scheelite SrWO4 (I41/a) / DFT (PBEsol) / lattice constant a: 5.405 Å / lattice constant c: 11.84 Å / density: 6.444 g/cm³ / mean distance to the nearest neighbour: 1.917 Å / shortest distance from W to another atom: 1.789 Å; vs lab value: a = 5.414, c = 11.93 Å (powder, X-ray diffraction), density 6.354 g/cm³ (scheelite)
FrCs$_3$CuBr$_3$ (Amm2, no. 38) / hybrid DFT (HSE06) / calculated band gap: 2.66 eV
Sr2GeSe3 (P-3m1), on the lattice of Sr2SnSe3 / HSE12s / calculated band gap: 2.12 eV
MgYAl$_4$ (P$\bar{3}$m1, no. 164) / DFT (r2SCAN) / calculated band gap: 0.00 eV
BiInO3 (Pna21), -1.2% biaxial strain in the (001) plane / SevenNet-l3i5 (machine-learned potential) / energy relative to the unstrained cell: 2.221 meV/atom / mean in-plane stress, positive in tension: -2.000 GPa
Na$_2$HfWO$_6$ (R$\bar{3}$, no. 148) / r2SCAN+D3(BJ) / lowest optical phonon at the zone centre (negative if imaginary): -26.81 cm⁻¹ / mean electronic relative permittivity: 4.730 / long-wavelength refractive index (mean over directions): 2.175 / birefringence (extraordinary less ordinary index): 0.019
Ba$_4$N$_2$HI (R$\bar{3}$m, no. 166) / DFT (PBEsol) / formation energy: -0.89 eV per atom
Y3AgZn3Si2 (P-62m) / DFT (r2SCAN) / volume: 19.4 Å³ per atom
WTeCl$_4$ (P$\bar{1}$, no. 2) / PET-OMAD-S+D3(BJ) (machine-learned potential) / shear modulus (Hill average): 11.00 GPa / Young's modulus (Hill average): 27.77 GPa / Poisson's ratio (Hill average): 0.263
CaAl$_2$As$_2$ (R$\bar{3}$m, no. 166) / DFT (r2SCAN) / bulk modulus: 64 GPa
Mg2Sc2S2Se3 (P-3m1) / rVV10 / formation energy: -1.45 eV per atom
thallium hexafluoroarsenate (TlAsF$_6$) (R$\bar{3}$, no. 148) / DFT (r2SCAN) / static dielectric constant: 9.0
ordered PbBe$_2$S$_{1.5}$Se$_{1.5}$ (P3m1, no. 156) / DFT (r2SCAN) / lowest optical phonon at the zone centre (negative if imaginary): -31.66 cm⁻¹
CaB$_2$S$_4$ (Cccm, no. 66) / DFT (PBEsol) / formation energy: -0.98 eV per atom
WFeCoSi (F$\bar{4}$3m, no. 216), on the lattice of NbFeCoSi / hybrid DFT (HSE06) / calculated band gap: 0.00 eV
AlTiZnGa (Pmmm) / DFT (r2SCAN) / electron-phonon coupling constant λ: 0.159 / electrons' mean free path at 300 K: 20.72 nm
YInSc$_2$Te$_2$ (P4mm, no. 99), +0.8% biaxial strain in the (001) plane / DFT (PBEsol) (remark: without LO-TO splitting) / highest zone-center phonon: 260 cm⁻¹
CaLi$_2$In (Fm$\bar{3}$m, no. 225), on the lattice of CaAu2In / DFT (r2SCAN) / mean distance to the nearest neighbour: 3.024 Å / mean distance from the Li site to its 8 nearest neighbours: 3.024 Å
Ti2AlN (P63/mmc), +1% uniaxial strain along [1-100] / hybrid DFT (HSE06) (remark: without LO-TO splitting) / highest zone-center phonon: 618 cm⁻¹
RuPt$_2$CuAl$_2$ (P$\bar{4}$m2, no. 115) / hybrid DFT (HSE06) / elastic constant C33: 196.0 GPa / elastic constant C44: 44.31 GPa / Poisson's ratio (Hill average): 0.409 / longitudinal speed of sound in a polycrystal: 4.471 km/s / transverse speed of sound in a polycrystal: 1.755 km/s / elastic Debye temperature: 232.3 K
ordered CuIn$_{0.5}$Ga$_{0.5}$ (P4/mmm, no. 123), on the lattice of Ir2InGa / DFT (PBEsol) / density of states within about 0.2 eV of the Fermi level: 0.351 states/eV per atom / mean Fermi velocity: 10.07 10⁵ m/s / Drude plasma energy (mean over directions): 9.033 eV / Drude plasma energy (in the basal plane): 8.665 eV / Drude plasma energy (along c): 9.727 eV / resistivity times mean free path, ρλ (mean over directions): 7.509 10⁻¹⁶ Ω m²
BeHg$_3$TeS$_3$ (R3m, no. 160), -2.4% uniaxial strain along [1-100] / hybrid DFT (HSE06) / calculated smallest direct gap: 1.224 eV / energy relative to the unstrained cell: 2.348 meV/atom / uniaxial stress, positive in tension: -1.243 GPa
ordered InP$_{0.75}$Sb$_{0.25}$ (P$\bar{4}$3m, no. 215) / DFT (r2SCAN) / hole mass (harmonic mean over directions): 0.091 m_e
Ni2AuCu (Cmmm) / DFT (PBEsol) / bulk modulus: 197 GPa
Al$_3$PAsSb (Cm, no. 8), +4.5% shear strain between [010] and [001] / TPSSh / calculated band gap: 1.12 eV
ordered Sn$_{0.5}$Si$_{0.25}$Ge$_{0.25}$ (Imm2, no. 44) / TPSS / calculated band gap: 0.00 eV
magnesium molybdate (MgMoO$_4$) (Cmcm, no. 63) / rVV10 / hole mass (harmonic mean over directions): 1.424 m_e / shear modulus (Hill average): 41.01 GPa / Young's modulus (Hill average): 101.2 GPa / Poisson's ratio (Hill average): 0.233 / longitudinal speed of sound in a polycrystal: 5.552 km/s
ordered TlOCl$_{0.5}$I$_{0.5}$ (Pmm2, no. 25), +3.6% biaxial strain in the (001) plane / rVV10 / lowest optical phonon at the zone centre (negative if imaginary): 27.11 cm⁻¹
Mo$_2$Ge$_3$ (I4/mmm, no. 139) / hybrid DFT (HSE06) / formation energy: 0.02 eV per atom
cobalt monoboride (CoB) (Pnma, no. 62), +3% shear strain between [001] and [010] / hybrid DFT (HSE06) / lowest optical phonon at the zone centre (negative if imaginary): 189.0 cm⁻¹
KBeAs (P$\bar{6}$m2, no. 187) / QSGW / calculated smallest direct gap: 2.328 eV
ordered LiMg$_{0.5}$Zn$_{0.5}$As (P$\bar{4}$m2, no. 115), 1 + 1 superlattice / DFT (PBEsol) / hole mass (harmonic mean over directions): 0.188 m_e / shear modulus (Hill average): 39.70 GPa / Young's modulus (Hill average): 95.65 GPa / Poisson's ratio (Hill average): 0.204 / longitudinal speed of sound in a polycrystal: 5.267 km/s / transverse speed of sound in a polycrystal: 3.210 km/s